In the lab, SmScSi (I4/mmm) shows a volume of 23.48 Å³/atom (diffraction). According to DFT-r2SCAN, SmScSi (I4/mmm) has a volume per atom of 23.8 A^3/atom. According to DFT-PBEsol, the (041) surface of Ba2Sr3Pd (Cmcm) has an electron work function of 2.59 eV.